Computed values

r2SCAN meta-GGA predicts that AgMg2ScTe4 in I-42m, no. 121 has a bulk modulus of 39 GPa.
r²SCAN+rVV10 gives W3TeF16 in P1, no. 1 an E_f of -2.7 eV atom⁻¹.
r²SCAN+U predicts that LaBe3CoAlO7 in P31c has a mean atomic volume of 10 Å^3/atom.
r²SCAN+rVV10 gives Sr2Hf3Zn7 in R-3m, no. 166 an elongation of the Wulff polyhedron of 1, a Wulff shape flatness of 3.11, a fraction of the Wulff shape covered by the predominant {hkl} family of 63 %, a Wulff-averaged surface energy of 0.78 J/m2, a formation energy at a particle size of 5 nm of -0.072 eV atom⁻¹ and a Wadell sphericity of the Wulff polyhedron of 0.73.
DFT (PBEsol) gives HfZn in Pm-3m, no. 221 a bulk modulus of 128 GPa.
DFT (PBEsol) gives LiLaO2 in P21/c, no. 14 a mean atomic volume of 13 Å^3/atom.
r2SCAN meta-GGA predicts that the ThCoGe2(110) surface in Cmcm, no. 63 (spin polarisation off) has a surface energy γ of 1.4 J/m2.
rev-vdW-DF2 predicts that Cs3Li2GeAsP2 in P-1, no. 2 has a mean atomic volume of 28 Å^3/atom.
r²SCAN+rVV10 gives Rb3Li2CuSb2 in R-3m, no. 166 a magnetization M of 0.0 μB/atom.
DFT-LDA predicts that Mg3Cu2 in P4132, no. 213 has a mean atomic volume of 16 Å^3/atom.
r2SCAN meta-GGA predicts that TiVO4 in Pca21, no. 29 has a mean atomic volume of 10 Å^3/atom.
r²SCAN+rVV10 predicts that Bi3Mn2SbSeS7 in Cm, no. 8 has an E_f of -0.6 eV atom⁻¹.
r2SCAN meta-GGA gives the (01-12) facet of Sr8O7(O2) in R-3m, no. 166 a surface energy γ of 0.5 J/m2.
r2SCAN meta-GGA gives the (001) surface of Pd10AgAu5In2Sn2 in C2/m (slab: large) a r²SCAN adsorption energy of O of 2.50 eV, a r²SCAN adsorption energy of OOH of 4.34 eV and a r2SCAN adsorption energy of O relative to that of OOH of -1.83 eV.
a hybrid's calculation of manganese's light (HSE06 ΔSCF on r²SCAN+U's structure, scaled to measurement) gives olivine-type CaYGaO4 (ion: Mn2+) a Mn²⁺ photoluminescence (PL) energy of 1.7 eV.
r2SCAN meta-GGA gives Sc6B8NF in P3m1 an E_f of -1.3 eV atom⁻¹.
r2SCAN meta-GGA predicts that LiSc6HfTa2C6Cl6 in C2/m, no. 12 has a bulk modulus of 79 GPa.
r2SCAN meta-GGA predicts that LaPd6Sn in Fm-3m, no. 225 has a G-modulus of 50 GPa and a Young's modulus (Y) of 133 GPa.
DFT (PBEsol) gives Ni2Cu7Be8Pb in P4/nmm, no. 129 a volumetric mass density of 7.28 g/cm³, an energy relative to competing phases of 35 meV atom⁻¹ and a DOS(E_F) of 0.34 per eV per atom.
a learned potential (on structures that it relaxed and DFT didn't) predicts that Y3Ta7O22 in P321 (ion: Cu, by: interstitial, directions: 1) has a MLFF-predicted migration energy E_m of Cu_i along the easiest route of 2.64 eV.
HSEsol gives LiSr5GdMg5O12 in P21/m, no. 11 (remark: the magnetic order is undecided) a maximum atomic magnetic moment μ_max of 6.88 μB, a net magnetization of 0.27 T and an energy by which FM order is favored over the best competing order of 0.0 meV per magnetic atom.
a learned potential, on slabs that it relaxed and DFT didn't predicts that Y2Cu2O5 in Pna21, no. 33 has a ⟨γ⟩_Wulff (MLIP-relaxed slabs, not DFT-relaxed) of 1.20 J/m2, a surface area share of the dominant form in the equilibrium morphology (slabs relaxed by ML potential, not DFT) of 47 %, an equilibrium morphology flatness from MLFF-optimised slabs without DFT re-optimisation of 1.08, a Wulff shape elongation (MLIP-relaxed slabs, no DFT relaxation) of 1.1 and a Wulff shape sphericity (MLIP-relaxed slabs, no DFT relaxation) of 0.90.
Experiment gives GaTe (C2/m) a formation enthalpy of -78.8 kJ/mol, or -0.40835 eV/atom (298 K, calorimetry). HSE06+D3 predicts that hexagonal GaTe in P63/mmc has an E_f of -0.4 eV atom⁻¹.
r2SCAN meta-GGA predicts that NaMn5Ir4As in P4/nmm has a volumetric mass density of 11.42 g/cm³, an energy relative to competing phases of 21 meV atom⁻¹, an E_coh of 4.92 eV atom⁻¹ and a DOS(E_F) of 0.38 per eV per atom.